Formula & Space group & Functional & Result & observed \\
\hline
IrRe$_{3}$ & P6$_{3}$/mmc & r²SCAN & density 21.49 g/cm³; cohesive energy 7.68 eV/atom; states at Fermi level 0.77 per eV per atom & - \\
Ga$_{2}$ZnCa$_{2}$ & Cmcm & r2SCAN+rVV10 & net moment 0.0 μB/atom & - \\
TiSrN$_{2}$ & P4/nmm & DD-r2SCANH with spin-orbit coupling & theoretical band gap 2.1 eV & band gap 1.63 eV (polycrystal, optical absorption edge) \\
YTeSe & P4/nmm & optB86b-vdW & volume 26 Å³/atom & - \\
TlLiSe & P4/nmm & LDA & energy of formation -0.8 eV/atom & - \\
YRhGeH & P-6m2 & r²SCAN & net moment 0.0 μB/atom & - \\
K$_{2}$Se & Pnma & r²SCAN & energy of formation -1.3 eV/atom & K2Se (cubic, Fm-3m): formation enthalpy -375 kJ/mol \\
Sn$_{2}$Ca$_{3}$Se$_{5}$ & R$\bar{3}$m & r2SCAN+rVV10 & theoretical least direct gap 0.86 eV & - \\
AgSbSe$_{2}$ & C2/c & HSE06 & theoretical band gap 1.6 eV & AgSbSe2 (Fm-3m): band gap 0.58 eV (298 K) \\
CsAsSe$_{2}$ & Cm & r2SCAN with spin-orbit coupling & band gap with spin-orbit coupling in r2SCAN 1.62 eV & - \\
Ba2ZrTiS6 & I4 & r2SCAN+rVV10 & theoretical band gap 0.9 eV & - \\
GeICl & P63mc & r2SCAN+rVV10 & volume 30 Å³/atom & - \\